Relaxed structures from a DFT study of interstitial Ti in HfSiO4 (I41/amd)

They can include metastable forms and reference structures, such as a clean host or a free molecule. Learned potentials proposed many of the starting structures, and made any amorphous part.

A periodic cell (Hf16O64Si16Ti, charge -3, net moment 3 μB), relaxed in HSE06 with forces of up to 0.11 eV/Å left:
97
Lattice="6.5812 -6.5812 5.9708 6.5812 6.5812 5.9708 -6.5812 -6.5812 5.9708" pbc="T T T"
Ti 1.653 1.637 1.5
O -1.227 -1.637 2.647
O 1.205 -1.63 2.64
Si -0.009 -1.65 3.711
Hf 3.211 1.641 3.937
O 3.273 -2.84 4.115
O 3.311 -0.442 4.185
O 0.036 -2.875 4.77
O -0.033 -0.469 4.796
Hf 0.175 -4.939 5.229
Si 3.293 -1.667 5.231
O -4.563 -4.938 5.432
O 4.514 -4.941 5.384
O -1.986 -4.939 5.56
O 2.217 -4.939 5.629
O 2.08 1.642 5.794
O 4.515 1.641 5.797
O 4.502 -1.703 6.306
O 2.082 -1.595 6.29
Hf 0.026 -1.669 6.686
Hf 6.581 -1.67 6.707
Hf 6.58 4.953 6.71
Si 3.513 -4.939 6.774
Si 3.297 1.641 6.845
O 0.236 -6.202 7.108
O 6.467 -6.162 7.118
O 0.238 -3.676 7.11
O 6.469 -3.72 7.116
Si -2.227 -4.938 7.162
O 6.601 0.412 7.16
O 6.6 2.871 7.16
O -3.162 -6.164 7.803
O 3.059 -6.202 7.815
Si 5.526 -4.939 7.762
O -3.167 -3.715 7.803
O 3.058 -3.677 7.816
O 3.305 0.403 7.864
O 3.305 2.88 7.863
Hf -3.292 -8.208 8.217
Hf 3.264 -8.209 8.239
Si -0.217 -4.939 8.151
Hf 3.264 -1.67 8.237
Si 6.579 1.641 8.219
O 1.209 -8.283 8.635
O -1.211 -8.174 8.618
O -1.211 -1.705 8.619
O 5.356 -1.662 8.618
O 7.788 -1.67 8.611
O 1.208 -1.595 8.635
O 1.077 -4.94 9.296
O 5.39 1.641 9.286
O 7.817 1.641 9.279
O 5.277 -4.938 9.363
O -1.222 -4.938 9.54
O 7.844 -4.943 9.501
Si -0.004 -8.211 9.692
Hf 3.118 -4.94 9.697
Si -0.003 -1.667 9.693
Si 6.574 -1.649 9.682
Hf 9.893 1.643 9.677
Hf 3.279 1.643 9.816
O 3.321 -9.412 10.13
O 3.32 -0.467 10.13
O 9.854 -0.458 10.085
O 3.252 -7.005 10.155
O 3.252 -2.873 10.154
O 9.891 -2.855 10.155
O -0.024 -9.436 10.738
O -0.023 -0.443 10.739
O 6.618 -0.424 10.741
O 0.018 -7.039 10.81
O 0.019 -2.84 10.811
O 6.551 -2.83 10.767
Hf 0.073 -11.52 10.982
Hf 6.59 -4.941 11.083
Si 3.298 -8.229 11.214
Hf -0.022 -4.94 11.218
Si 3.297 -1.649 11.214
Si 9.874 -1.631 11.202
O 2.054 -4.939 11.618
O 4.48 -4.939 11.609
O 2.083 -8.252 12.285
O 4.516 -8.24 12.277
O 8.664 -1.701 12.261
O 2.083 -1.626 12.285
O 4.515 -1.639 12.276
O 11.082 -1.595 12.276
Si 3.292 -4.939 12.677
Hf 6.606 -1.628 12.659
O 6.567 -6.179 13.034
O 6.567 -3.7 13.034
O 3.272 -6.169 13.737
O 3.271 -3.711 13.737
Si 6.576 -4.939 14.05
Hf 3.291 -8.251 14.185
O 5.359 -4.939 15.1
O 7.792 -4.939 15.103

A periodic cell (Hf16O64Si16Ti, charge +4), relaxed in DD-RSH-CAM:
97
Lattice="6.5812 -6.5812 5.9708 6.5812 6.5812 5.9708 -6.5812 -6.5812 5.9708" pbc="T T T"
Ti 1.472 0.264 1.597
O -1.19 -1.696 2.622
O 1.235 -1.342 2.664
Si -0.025 -1.611 3.726
Hf 3.423 1.709 3.792
O 3.335 -0.424 4.136
O 3.292 -2.836 4.161
O 0.073 -2.853 4.74
O -0.02 -0.448 4.85
Hf 0.039 -4.914 5.199
Si 3.296 -1.612 5.239
O -2.093 -4.879 5.555
O 4.478 -4.911 5.645
O 2.071 1.651 5.58
O 4.504 1.708 5.64
O 2.084 -4.922 5.667
O -4.612 -5.091 6.086
O 2.086 -1.625 6.301
O 4.5 -1.618 6.299
Hf 6.338 4.792 6.55
Si -3.127 -4.831 6.738
Hf 0.011 -1.675 6.727
Hf 6.584 -1.554 6.693
Si 3.264 1.669 6.682
Si 3.293 -4.92 6.75
O 6.438 -6.264 6.994
O 0 -3.729 7.101
O 6.586 0.496 7.085
O 6.659 2.876 7.141
O -0.022 -6.111 7.152
O 6.485 -3.607 7.262
O -3.149 -6.115 7.799
O 3.278 -6.144 7.796
O -3.135 -3.685 7.827
O 3.337 -3.722 7.838
O 3.267 0.469 7.763
O 3.275 2.866 7.767
Hf 3.282 -8.202 8.237
Si 0.034 -4.897 8.213
Hf 3.279 -1.625 8.205
Si 6.617 1.652 8.197
Hf -3.112 -8.356 8.302
O -1.208 -1.655 8.588
O 1.209 -1.657 8.606
O 5.355 -1.5 8.602
O 7.801 -1.452 8.551
O -1.141 -8.25 8.689
O 1.228 -8.206 8.658
Si 6.524 -4.155 8.737
O 7.886 -5.068 8.978
O -1.158 -4.922 9.303
O 1.231 -4.91 9.283
O 5.408 1.636 9.255
O 7.794 1.605 9.302
O 5.379 -5.034 9.384
Si -0.008 -1.633 9.649
Si 6.601 -1.547 9.6
Hf 3.354 1.663 9.582
Hf 3.286 -4.923 9.731
Hf 9.862 1.626 9.735
Si 0.068 -8.239 9.766
O 3.269 -9.453 10.124
O 3.317 -7.023 10.113
O 6.692 -3.135 10.08
O 9.781 -2.831 10.094
O 3.287 -0.368 10.145
O 9.845 -0.422 10.13
O 3.254 -2.797 10.189
O -0.028 -2.853 10.734
O -0.059 -0.439 10.714
O 0.042 -9.433 10.838
O 0.029 -7.006 10.782
O 6.567 -0.585 10.862
Hf -0.099 -11.499 11.192
Si 3.308 -8.23 11.187
Hf 0.044 -4.951 11.18
Si 3.292 -1.563 11.228
Si 9.753 -1.638 11.17
Hf 6.517 -5.07 11.372
O 2.095 -4.938 11.613
O 4.498 -4.898 11.678
O 4.525 -8.22 12.243
O 10.959 -1.679 12.246
O 2.111 -8.231 12.266
O 4.504 -1.685 12.313
O 8.572 -1.674 12.259
O 2.071 -1.37 12.359
Si 3.271 -4.929 12.711
Hf 6.596 -1.55 12.817
O 6.604 -3.707 13.082
O 6.598 -6.121 13.181
O 3.32 -6.113 13.788
O 3.224 -3.718 13.781
Hf 3.311 -8.172 14.146
Si 6.614 -4.879 14.232
O 5.379 -4.851 15.272
O 7.798 -4.889 15.341

A periodic cell (Hf16O64Si16Ti, charge +3, net moment 1 μB), relaxed in DD-RSH-CAM with forces of up to 0.16 eV/Å left:
97
Lattice="6.5812 -6.5812 5.9708 6.5812 6.5812 5.9708 -6.5812 -6.5812 5.9708" pbc="T T T"
O -1.197 -1.701 2.639
O 1.227 -1.461 2.637
Si -0.009 -1.599 3.732
Hf 3.4 1.698 3.772
O 3.323 -0.435 4.115
O 3.32 -2.846 4.162
O 0.064 -2.82 4.772
O -0.026 -0.387 4.795
Hf 0.036 -4.916 5.198
Si 3.297 -1.616 5.231
O -2.069 -4.834 5.533
O 2.075 -4.931 5.649
O 4.458 -4.928 5.622
O 2.08 1.649 5.56
O 4.498 1.676 5.634
O -4.548 -5.109 6.01
O 2.087 -1.619 6.292
O 4.5 -1.61 6.299
Hf 6.383 4.796 6.635
Si 3.272 -4.922 6.73
Si -3.089 -4.825 6.724
Hf 0.006 -1.637 6.722
Hf 6.579 -1.613 6.725
Si 3.26 1.659 6.677
O -0.027 -6.124 7.122
O -0.007 -3.718 7.12
O 6.434 -3.696 7.095
O 6.595 0.445 7.114
O 6.622 2.84 7.118
O 6.31 -6.129 7.166
Ti -4.936 -6.408 7.462
O -3.019 -6.129 7.759
O 3.317 -6.124 7.804
O -3.142 -3.696 7.829
O 3.298 -3.718 7.804
O 3.269 0.463 7.762
O 3.26 2.86 7.76
Hf 3.269 -8.201 8.223
Si 0.019 -4.921 8.195
Si 6.38 -4.824 8.201
Hf 3.286 -1.637 8.204
Si 6.605 1.631 8.194
Hf -3.093 -8.367 8.289
O -1.133 -8.256 8.642
O 1.237 -8.193 8.623
O 7.775 -1.659 8.615
O -1.21 -1.61 8.625
O 1.205 -1.619 8.633
O 5.362 -1.643 8.64
O 7.839 -5.109 8.915
O 5.389 1.659 9.235
O -1.167 -4.927 9.303
O 1.216 -4.931 9.276
O 7.792 1.645 9.283
O 5.361 -4.833 9.392
Hf 3.348 1.661 9.591
Si 0.07 -8.22 9.719
Hf 3.256 -4.915 9.726
Si -0.006 -1.616 9.693
Si 6.577 -1.648 9.702
Hf 9.849 1.62 9.723
O 3.246 -9.448 10.124
O 3.306 -7.02 10.119
O 9.825 -2.846 10.118
O 3.317 -0.387 10.131
O 9.849 -0.434 10.118
O 3.226 -2.82 10.153
O 0.047 -9.427 10.778
O 0.023 -7.016 10.778
O 6.626 -2.868 10.771
O -0.029 -2.846 10.763
O -0.031 -0.435 10.809
O 6.565 -0.439 10.776
Hf -0.11 -11.466 11.154
Si 3.295 -8.229 11.193
Hf 0.023 -4.96 11.173
Si 3.3 -1.599 11.194
Si 9.802 -1.639 11.177
Hf 6.524 -4.92 11.303
O 2.081 -4.937 11.613
O 4.483 -4.923 11.66
O 2.097 -8.24 12.28
O 4.51 -8.224 12.256
O 4.489 -1.701 12.286
O 11.006 -1.675 12.253
O 8.635 -1.611 12.273
O 2.064 -1.461 12.288
Si 3.267 -4.95 12.702
Hf 6.604 -1.62 12.67
O 6.603 -6.118 13.133
O 6.613 -3.721 13.136
O 3.277 -6.136 13.781
O 3.25 -3.741 13.777
Hf 3.292 -8.194 14.173
Si 6.612 -4.922 14.218
O 5.375 -4.905 15.262
O 7.792 -4.932 15.337

A periodic cell (Hf16O64Si16Ti, charge +2, net moment 2 μB), relaxed in DD-RSH-CAM with forces of up to 0.18 eV/Å left:
97
Lattice="6.5812 -6.5812 5.9708 6.5812 6.5812 5.9708 -6.5812 -6.5812 5.9708" pbc="T T T"
O -1.229 -1.721 2.648
O 1.19 -1.576 2.631
Si -0.026 -1.641 3.727
Hf 3.364 1.662 3.742
O 3.296 -0.461 4.107
O 3.307 -2.867 4.157
O 0.029 -2.85 4.786
O -0.031 -0.421 4.785
Hf 0.02 -4.941 5.197
Si 3.283 -1.641 5.224
O -2.073 -4.845 5.533
O 2.066 -4.953 5.645
O 4.448 -4.934 5.61
O 2.071 1.625 5.569
O 4.485 1.641 5.63
O -4.548 -5.075 5.942
O 2.074 -1.646 6.289
O 4.488 -1.63 6.293
Si -3.118 -4.854 6.715
Si 3.268 -4.944 6.722
Hf -0.007 -1.657 6.717
Hf 6.572 -1.637 6.716
Si 3.256 1.632 6.681
Hf 6.419 4.798 6.656
O -0.024 -6.147 7.122
O -0.015 -3.738 7.125
O 6.443 -3.703 7.106
O 6.588 0.419 7.116
O 6.592 2.811 7.11
O 6.257 -6.116 7.157
Ti -4.945 -6.48 7.448
O -2.985 -6.12 7.757
O 3.3 -6.147 7.797
O -3.165 -3.704 7.813
O 3.291 -3.739 7.795
O 3.26 0.436 7.769
O 3.252 2.835 7.763
Hf 3.262 -8.23 8.217
Si 0.006 -4.943 8.197
Si 6.397 -4.855 8.204
Hf 3.282 -1.658 8.203
Si 6.586 1.61 8.193
Hf -3.144 -8.363 8.265
O -1.155 -8.276 8.636
O 1.223 -8.22 8.622
O 5.358 -1.659 8.636
O 7.772 -1.67 8.615
O -1.212 -1.629 8.628
O 1.202 -1.648 8.631
O 7.831 -5.08 8.963
O 5.37 1.63 9.235
O 1.208 -4.951 9.274
O -1.175 -4.936 9.308
O 7.779 1.627 9.279
O 5.353 -4.846 9.388
Hf 3.319 1.635 9.62
Si 0.046 -8.245 9.712
Hf 3.255 -4.942 9.722
Si 6.573 -1.667 9.699
Si -0.007 -1.641 9.697
Hf 9.848 1.606 9.713
O 3.237 -9.465 10.123
O 3.293 -7.039 10.117
O 3.25 -2.852 10.131
O 9.828 -2.868 10.113
O 9.846 -0.456 10.119
O 3.308 -0.423 10.135
O 0.028 -9.449 10.776
O 0.011 -7.037 10.771
O -0.035 -2.868 10.763
O 6.621 -2.885 10.768
O -0.018 -0.461 10.813
O 6.563 -0.458 10.774
Hf -0.092 -11.498 11.175
Si 3.284 -8.247 11.191
Hf 0.007 -4.976 11.176
Si 9.81 -1.664 11.178
Si 3.305 -1.644 11.192
Hf 6.533 -4.946 11.276
O 2.075 -4.952 11.611
O 4.484 -4.951 11.655
O 2.085 -8.252 12.275
O 4.499 -8.24 12.254
O 4.505 -1.722 12.271
O 11.011 -1.696 12.256
O 2.087 -1.583 12.286
O 8.633 -1.639 12.268
Si 3.267 -4.97 12.698
Hf 6.593 -1.648 12.676
O 6.595 -6.146 13.123
O 6.602 -3.746 13.128
O 3.267 -6.162 13.774
O 3.263 -3.77 13.78
Hf 3.286 -8.218 14.172
Si 6.599 -4.949 14.21
O 7.783 -4.956 15.32
O 5.369 -4.94 15.261

A periodic cell (Hf16O64Si16Ti, charge +1, net moment 1 μB), relaxed in DD-RSH-CAM with forces of up to 0.12 eV/Å left:
97
Lattice="6.5812 -6.5812 5.9708 6.5812 6.5812 5.9708 -6.5812 -6.5812 5.9708" pbc="T T T"
O 1.191 -1.641 2.649
O -1.235 -1.713 2.67
Si -0.024 -1.658 3.732
Hf 3.36 1.659 3.735
O 3.283 -0.442 4.128
O 3.301 -2.868 4.167
O 0.019 -2.859 4.804
O -0.023 -0.432 4.789
Hf 0.02 -4.948 5.202
Si 3.281 -1.641 5.22
O -2.069 -4.849 5.542
O 2.063 -4.951 5.646
O 4.447 -4.924 5.605
O 2.068 1.63 5.58
O 4.481 1.638 5.63
O -4.535 -5.08 5.91
O 2.075 -1.644 6.292
O 4.486 -1.627 6.294
Si -3.125 -4.868 6.721
Si 3.27 -4.943 6.717
Hf -0.006 -1.66 6.72
Hf 6.572 -1.638 6.71
Si 3.258 1.634 6.684
Hf 6.468 4.849 6.677
O -0.016 -6.142 7.124
O -0.016 -3.736 7.133
O 6.467 -3.703 7.111
O 6.587 0.412 7.123
O 6.589 2.801 7.109
O 6.22 -6.111 7.15
Ti -4.943 -6.501 7.451
O -2.945 -6.111 7.767
O 3.292 -6.143 7.796
O -3.19 -3.703 7.808
O 3.291 -3.736 7.786
O 3.26 0.436 7.771
O 3.252 2.832 7.77
Hf -3.195 -8.311 8.243
Hf 3.275 -8.23 8.2
Si 0.006 -4.942 8.203
Si 6.403 -4.869 8.198
Hf 3.282 -1.659 8.2
Si 6.584 1.613 8.192
O -1.147 -8.256 8.625
O 1.232 -8.222 8.628
O 5.359 -1.659 8.635
O 7.772 -1.668 8.616
O -1.211 -1.626 8.625
O 1.201 -1.645 8.627
O 7.816 -5.085 8.999
O 5.368 1.626 9.24
O 1.211 -4.951 9.274
O -1.173 -4.926 9.314
O 7.774 1.624 9.284
O 5.348 -4.85 9.378
Hf 3.315 1.633 9.637
Si 0.039 -8.237 9.706
Hf 3.256 -4.947 9.715
Si 6.573 -1.668 9.7
Si -0.006 -1.641 9.699
Hf 9.85 1.63 9.703
O 3.239 -9.469 10.127
O 3.294 -7.04 10.118
O 3.259 -2.86 10.115
O 9.83 -2.864 10.115
O 3.298 -0.433 10.131
O 9.843 -0.449 10.116
O 0.025 -9.445 10.775
O 0.013 -7.03 10.774
O -0.028 -2.868 10.751
O 6.617 -2.888 10.762
O 6.561 -0.459 10.771
O -0.006 -0.442 10.791
Hf -0.087 -11.504 11.185
Si 3.284 -8.249 11.19
Hf 0.004 -4.951 11.188
Si 3.301 -1.66 11.187
Si 9.817 -1.656 11.183
Hf 6.54 -4.948 11.255
O 2.082 -4.956 11.606
O 4.487 -4.956 11.65
O 2.085 -8.249 12.274
O 4.498 -8.239 12.255
O 4.511 -1.713 12.25
O 11.003 -1.675 12.264
O 2.083 -1.646 12.267
O 8.623 -1.641 12.262
Si 3.271 -4.967 12.698
Hf 6.581 -1.648 12.688
O 6.595 -6.145 13.119
O 6.602 -3.749 13.12
O 3.269 -6.168 13.767
O 3.267 -3.779 13.782
Hf 3.284 -8.219 14.182
Si 6.598 -4.947 14.206
O 7.787 -4.95 15.31
O 5.374 -4.942 15.26

A periodic cell (Hf16O64Si16Ti, charge -1, net moment 1 μB), relaxed in DD-RSH-CAM with forces of up to 0.22 eV/Å left:
97
Lattice="6.5812 -6.5812 5.9708 6.5812 6.5812 5.9708 -6.5812 -6.5812 5.9708" pbc="T T T"
O -1.209 -1.63 2.645
O 1.21 -1.618 2.636
Si 0.004 -1.641 3.707
Hf 3.324 1.642 4.015
O 3.275 -2.837 4.111
O 3.334 -0.451 4.185
O 0.033 -2.854 4.77
O 0.003 -0.448 4.775
Hf 0.174 -4.94 5.233
Si 3.299 -1.671 5.23
O 4.495 -4.94 5.374
O -4.664 -4.94 5.553
O -2.027 -4.94 5.572
O 2.217 -4.94 5.63
O 2.093 1.641 5.761
O 4.504 1.642 5.818
O 4.497 -1.712 6.308
O 2.095 -1.605 6.289
Hf 0.035 -1.67 6.685
Hf 6.571 -1.639 6.708
Hf 6.571 4.922 6.707
Si 3.498 -4.94 6.768
Si 3.278 1.642 6.856
O 0.208 -6.187 7.105
O 6.56 -6.122 7.141
O 6.561 -3.757 7.14
O 0.208 -3.692 7.104
Si -2.239 -4.94 7.168
O 6.599 0.427 7.163
O 6.599 2.857 7.163
Ti -4.937 -4.94 7.461
O 3.082 -6.187 7.821
O -3.27 -6.121 7.785
Si 5.53 -4.939 7.756
O -3.27 -3.758 7.785
O 3.082 -3.692 7.82
O 3.284 0.417 7.876
O 3.283 2.866 7.876
Hf -3.281 -8.241 8.218
Hf 3.257 -8.209 8.239
Si -0.207 -4.939 8.157
Hf 3.256 -1.671 8.24
Si 6.562 1.642 8.227
O 1.196 -8.273 8.636
O -1.206 -8.166 8.616
O -1.206 -1.713 8.616
O 5.372 -1.668 8.616
O 7.792 -1.68 8.606
O 1.196 -1.606 8.636
O 1.074 -4.94 9.296
O 5.37 1.642 9.286
O 7.791 1.642 9.283
O 5.319 -4.939 9.352
O 7.956 -4.94 9.37
O -1.204 -4.939 9.551
Si -0.008 -8.207 9.694
Hf 3.119 -4.939 9.691
Si -0.008 -1.672 9.694
Si 6.586 -1.657 9.677
Hf 9.866 1.642 9.674
Hf 3.284 1.641 9.812
O 3.288 -9.43 10.15
O 9.857 -0.461 10.082
O 3.258 -7.026 10.155
O 3.258 -2.853 10.155
O 9.915 -2.847 10.156
O 3.288 -0.449 10.15
O -0.043 -9.427 10.74
O 6.584 -2.85 10.745
O -0.043 -0.452 10.739
O 6.614 -0.444 10.74
O 0.016 -7.042 10.813
O 0.016 -2.837 10.813
Hf -0.033 -11.521 10.915
Hf 6.589 -4.939 11.083
Si 3.287 -8.238 11.218
Hf 0.006 -4.939 11.223
Si 3.287 -1.64 11.219
Si 9.88 -1.626 11.201
O 2.081 -4.94 11.612
O 4.502 -4.94 11.61
O 2.081 -8.261 12.289
O 4.5 -8.25 12.281
O 8.677 -1.692 12.26
O 2.08 -1.617 12.29
O 4.5 -1.629 12.281
O 11.078 -1.585 12.279
Si 3.31 -4.94 12.668
Hf 6.616 -1.628 12.654
O 6.588 -6.164 13.02
O 6.589 -3.715 13.02
O 3.274 -6.154 13.733
O 3.274 -3.725 13.732
Si 6.594 -4.94 14.04
Hf 3.3 -8.219 14.189
O 5.369 -4.939 15.079
O 7.778 -4.939 15.136

A periodic cell (Hf16O64Si16Ti, charge -2, net moment 2 μB), relaxed in DD-RSH-CAM with forces of up to 0.14 eV/Å left:
97
Lattice="6.5812 -6.5812 5.9708 6.5812 6.5812 5.9708 -6.5812 -6.5812 5.9708" pbc="T T T"
O -1.211 -1.633 2.648
O 1.208 -1.611 2.637
Si 0.002 -1.643 3.707
Hf 3.278 1.642 3.993
O 3.274 -2.836 4.114
O 3.327 -0.454 4.196
O 0.039 -2.857 4.767
O -0.012 -0.46 4.783
Hf 0.171 -4.94 5.23
Si 3.295 -1.673 5.234
O 4.495 -4.94 5.375
O -4.626 -4.94 5.455
O -2.02 -4.939 5.579
O 2.216 -4.94 5.632
O 2.094 1.641 5.794
O 4.505 1.641 5.81
O 4.494 -1.71 6.308
O 2.093 -1.607 6.292
Hf 0.032 -1.669 6.683
Hf 6.57 -1.654 6.705
Hf 6.569 4.938 6.703
Si 3.505 -4.94 6.77
Si 3.292 1.642 6.86
O 0.215 -6.191 7.104
O 6.5 -6.143 7.105
O 0.216 -3.688 7.103
O 6.501 -3.736 7.104
Si -2.244 -4.939 7.178
O 6.598 0.424 7.165
O 6.598 2.859 7.165
Ti -4.936 -4.94 7.462
Si 5.535 -4.939 7.747
O 3.075 -6.191 7.822
O -3.208 -6.143 7.821
O -3.209 -3.736 7.82
O 3.075 -3.688 7.821
O 3.301 0.413 7.876
O 3.301 2.87 7.876
Hf -3.279 -8.225 8.221
Hf 3.26 -8.21 8.24
Si -0.214 -4.939 8.155
Hf 3.26 -1.669 8.242
Si 6.568 1.642 8.227
O 1.198 -8.271 8.633
O -1.203 -8.169 8.616
O -1.203 -1.711 8.616
O 5.37 -1.667 8.618
O 7.79 -1.687 8.607
O 1.199 -1.607 8.633
O 1.075 -4.94 9.293
O 5.311 -4.939 9.345
O 5.385 1.642 9.294
O 7.8 1.642 9.28
O 7.917 -4.94 9.469
O -1.204 -4.94 9.55
Si -0.004 -8.206 9.691
Hf 3.121 -4.939 9.694
Si -0.005 -1.673 9.69
Si 6.583 -1.655 9.677
Hf 9.876 1.641 9.677
Hf 3.273 1.641 9.818
O 3.302 -9.418 10.142
O 3.303 -0.461 10.143
O 9.855 -0.462 10.085
O 3.253 -7.022 10.158
O 3.252 -2.857 10.159
O 9.908 -2.845 10.167
O -0.035 -9.425 10.729
O -0.036 -0.454 10.729
O 6.619 -0.44 10.737
O 0.018 -7.044 10.811
O 0.018 -2.836 10.811
O 6.57 -2.838 10.753
Hf 0.012 -11.522 10.933
Hf 6.6 -4.939 11.077
Si 3.289 -8.236 11.218
Hf -0.004 -4.939 11.22
Si 3.289 -1.642 11.219
Si 9.877 -1.625 11.205
O 2.072 -4.94 11.615
O 4.488 -4.94 11.601
O 2.083 -8.267 12.288
O 4.502 -8.247 12.278
O 8.674 -1.69 12.262
O 2.083 -1.611 12.288
O 4.503 -1.632 12.278
O 11.075 -1.587 12.279
Si 3.304 -4.939 12.668
Hf 6.613 -1.629 12.652
O 6.571 -6.167 13.02
O 6.571 -3.711 13.02
O 3.275 -6.157 13.73
O 3.275 -3.722 13.731
Si 6.58 -4.939 14.036
Hf 3.302 -8.235 14.194
O 5.367 -4.939 15.085
O 7.778 -4.939 15.103

A periodic cell (Hf16O64Si16Ti, charge -3, net moment 1 μB), relaxed in DD-RSH-CAM with forces of up to 0.13 eV/Å left:
97
Lattice="6.5812 -6.5812 5.9708 6.5812 6.5812 5.9708 -6.5812 -6.5812 5.9708" pbc="T T T"
Ti 1.647 1.642 1.53
O -1.214 -1.635 2.648
O 1.206 -1.594 2.644
Si -0.002 -1.639 3.71
Hf 3.136 1.642 3.754
O 3.28 -2.834 4.122
O 3.296 -0.456 4.145
O 0.045 -2.86 4.764
O -0.034 -0.472 4.801
Hf 0.177 -4.94 5.236
Si 3.291 -1.646 5.219
O 4.502 -4.94 5.384
O -4.6 -4.94 5.472
O -1.992 -4.939 5.559
O 2.221 -4.94 5.637
O 2.128 1.641 5.757
O 4.652 1.641 5.984
O 4.493 -1.676 6.294
O 2.09 -1.596 6.283
Hf 0.028 -1.669 6.686
Hf 6.575 -1.646 6.708
Hf 6.575 4.929 6.707
Si 3.515 -4.94 6.776
Si 3.321 1.641 6.827
O 0.205 -6.193 7.108
O 6.493 -6.149 7.109
O 0.206 -3.686 7.107
O 6.494 -3.73 7.108
Si -2.24 -4.94 7.15
O 6.675 0.405 7.196
O 6.674 2.879 7.196
O -3.194 -6.17 7.738
O -3.194 -3.709 7.738
O 3.08 -6.201 7.812
Si 5.543 -4.939 7.773
O 3.08 -3.678 7.811
O 3.267 0.418 7.878
O 3.267 2.865 7.878
Hf -3.279 -8.225 8.215
Hf 3.261 -8.224 8.235
Si -0.23 -4.939 8.176
Hf 3.261 -1.656 8.237
Si 6.592 1.642 8.226
O 1.201 -8.268 8.635
O -1.201 -8.173 8.621
O -1.201 -1.707 8.62
O 5.367 -1.664 8.618
O 7.788 -1.704 8.615
O 1.201 -1.611 8.635
O 1.085 -4.94 9.278
O 5.393 1.642 9.273
O 7.81 1.642 9.303
O 5.237 -4.939 9.358
O 7.704 -4.939 9.453
O -1.196 -4.938 9.572
Si -0.001 -8.208 9.694
Hf 3.102 -4.939 9.701
Si -0.001 -1.671 9.694
Si 6.579 -1.659 9.681
Hf 9.889 1.641 9.687
Hf 3.28 1.641 9.804
O 3.311 -9.418 10.143
O 9.877 -2.842 10.116
O 3.311 -0.461 10.144
O 9.862 -0.464 10.093
O 3.245 -7.024 10.155
O 3.245 -2.856 10.155
O -0.029 -9.428 10.732
O -0.03 -0.451 10.731
O 6.626 -0.438 10.734
O 0.029 -7.051 10.816
O 0.029 -2.828 10.816
O 6.548 -2.826 10.772
Hf 0.041 -11.521 10.971
Hf 6.585 -4.939 11.097
Si 3.292 -8.234 11.216
Hf -0.026 -4.939 11.232
Si 9.873 -1.652 11.19
Si 3.292 -1.646 11.217
O 2.076 -4.94 11.621
O 4.486 -4.94 11.631
O 2.086 -8.26 12.285
O 4.507 -8.225 12.272
O 4.507 -1.654 12.272
O 8.671 -1.701 12.253
O 2.085 -1.619 12.285
O 11.075 -1.622 12.265
Si 3.295 -4.94 12.682
Hf 6.61 -1.628 12.656
O 6.583 -6.17 13.044
O 6.584 -3.709 13.044
O 3.27 -6.158 13.744
O 3.27 -3.722 13.744
Si 6.589 -4.939 14.057
Hf 3.302 -8.236 14.188
O 5.374 -4.938 15.101
O 7.78 -4.939 15.128

A periodic cell (Hf16O64Si16Ti, charge -4), relaxed in DD-RSH-CAM with forces of up to 0.21 eV/Å left:
97
Lattice="6.5812 -6.5812 5.9708 6.5812 6.5812 5.9708 -6.5812 -6.5812 5.9708" pbc="T T T"
Ti 1.717 1.257 1.592
O 1.122 -1.943 2.713
O -1.272 -1.658 2.697
Si -0.061 -1.709 3.747
Hf 3.133 1.604 3.773
O 3.279 -2.839 4.15
O 3.274 -0.439 4.166
O -0.011 -0.474 4.774
O -0.047 -2.873 4.854
Hf 0.197 -4.933 5.244
Si 3.292 -1.651 5.216
O 4.518 -4.946 5.389
O -4.584 -5.017 5.511
O -1.973 -4.841 5.527
O 2.23 -4.939 5.633
O 2.101 1.635 5.741
O 4.58 1.596 5.888
O 4.498 -1.68 6.295
O 2.093 -1.569 6.286
Hf 0.04 -1.652 6.703
Hf 6.585 -1.656 6.699
Si 3.521 -4.906 6.771
Si 3.299 1.637 6.812
Hf 6.663 4.973 6.767
O 0.165 -6.139 7.105
Si -2.198 -4.8 7.118
O 6.594 -3.781 7.078
O 0.337 -3.63 7.139
O 6.616 2.836 7.14
O 6.395 -6.163 7.192
O 6.651 0.391 7.189
O -2.919 -6.145 7.642
O 3.108 -6.174 7.819
Si 5.546 -4.879 7.78
O -3.325 -3.76 7.784
O 3.046 -3.659 7.791
O 3.259 0.424 7.873
O 3.261 2.866 7.852
Hf 3.26 -8.215 8.213
Hf -3.432 -8.075 8.169
Si -0.2 -4.849 8.166
Hf 3.26 -1.66 8.223
Si 6.584 1.638 8.213
O 1.2 -8.239 8.635
O -1.202 -8.138 8.603
O -1.195 -1.687 8.629
O 5.381 -1.688 8.604
O 7.789 -1.68 8.622
O 1.21 -1.566 8.656
O 5.374 1.643 9.246
O 1.086 -4.923 9.293
O 7.793 1.635 9.303
O 5.245 -4.905 9.365
O 7.73 -4.818 9.424
O -1.208 -4.917 9.532
Si -0.022 -8.184 9.68
Hf 3.107 -4.949 9.697
Si 6.58 -1.651 9.687
Si 0.003 -1.643 9.716
Hf 9.893 1.682 9.674
Hf 3.282 1.632 9.812
O 3.263 -9.429 10.144
O 3.304 -2.879 10.091
O 9.884 -2.835 10.13
O 3.335 -0.481 10.137
O 9.868 -0.455 10.091
O 3.255 -7.027 10.169
O -0.022 -9.413 10.724
O 6.606 -0.421 10.73
O 0.019 -7.039 10.818
O 0.015 -2.818 10.806
O 6.552 -2.812 10.781
O -0.003 -0.423 10.757
Hf 0.061 -11.499 11
Hf 6.583 -4.914 11.08
Si 3.282 -8.246 11.22
Hf -0.044 -4.919 11.219
Si 3.337 -1.7 11.182
Si 9.884 -1.635 11.201
O 2.072 -4.952 11.608
O 4.485 -4.936 11.638
O 2.115 -1.807 12.202
O 4.539 -1.679 12.229
O 2.079 -8.256 12.292
O 4.494 -8.269 12.291
O 8.663 -1.67 12.252
O 11.075 -1.6 12.285
Si 3.283 -4.932 12.689
Hf 6.575 -1.603 12.686
O 6.589 -6.152 13.043
O 6.598 -3.699 13.041
O 3.271 -6.171 13.736
O 3.242 -3.741 13.761
Si 6.595 -4.923 14.064
Hf 3.288 -8.235 14.215
O 5.387 -4.933 15.111
O 7.787 -4.913 15.144
